Computed values

Q: What does r²SCAN give for a freestanding sheet of ordered Sn0.5Si0.5S0.5Se1.5 (-1.2% biaxial strain in its plane)?
A: The energy relative to the unstrained cell is 3.916 meV/atom and the mean in-plane stress, positive in tension is -1.371 N/m.

Task: estimate the PBE+D3(BJ)+SOC result for a freestanding sheet of InTe.
Answer: lowest optical phonon at the zone centre (negative if imaginary) 30.04 cm⁻¹

Q: What does MACE-MPA-0+D3(BJ) (machine-learned potential) give for SbAsP2 (P1) (+4.5% shear strain between [010] and [100])?
A: The energy relative to the unstrained cell is 7.054 meV/atom and the shear stress is 2.324 GPa.

Task: estimate the PBE result for CsNaGeAs2 (Ima2).
Answer: density 3.512 g/cm³, mean distance to the nearest neighbour 2.793 Å, lattice constant a 6.631 Å, lattice constant b 6.790 Å, lattice constant c 15.90 Å and mean distance from the Cs site to its 8 nearest neighbours 3.791 Å

Task: estimate the PBE result for SiSn (P3m1) (+3% biaxial strain in the (0001) plane, other dimensions held).
Answer: mean distance to the nearest neighbour 2.634 Å, shortest distance from Si to its first shell of neighbours 2.610 Å and longest distance from Si to its first shell of neighbours 2.679 Å

Task: estimate the HSE06 result for K5AgS3 (P-62m).
Answer: calculated band gap 2.09 eV

Task: estimate the r²SCAN result for GaB2As3 (P3m1).
Answer: elastic Debye temperature 515.5 K

Q: What does SCAN give for La4Zr3O12 (R-3) (+0.5% biaxial strain in the (0001) plane)?
A: The mean electron effective mass is 1.79 electron masses.

Q: What does PBEsol give for wurtzite InN (P63mc) (remark: doubtful)?
A: The shear modulus (Hill average) is 51.27 GPa, the Young's modulus (Hill average) is 136.6 GPa, the elastic constant C11 is 210.6 GPa, the elastic constant C12 is 110.7 GPa, the elastic constant C13 is 88.99 GPa and the elastic constant C33 is 219.8 GPa.
Experiment gives it a C12 of 104 GPa (298 K). Experiment gives InN (P63mc) a C11 of 225 GPa (film, grazing-incidence inelastic x-ray scattering), a C13 of 108 GPa (film, grazing-incidence inelastic x-ray scattering) and a C33 of 265 GPa (film, grazing-incidence inelastic x-ray scattering).

Q: What does r²SCAN+rVV10 give for HfSnSe4 (C2/m) (+2.4% biaxial strain in the (100) plane)?
A: The calculated smallest direct gap is 0.861 eV.

Q: What does PBE give for GaB3N2P2 (P3m1)?
A: The calculated band gap is 0.00 eV.

Task: estimate the vdW-DF result for FeMnSSe (R3m) (-1.2% biaxial strain in the (10-10) plane).
Answer: calculated band gap 0.00 eV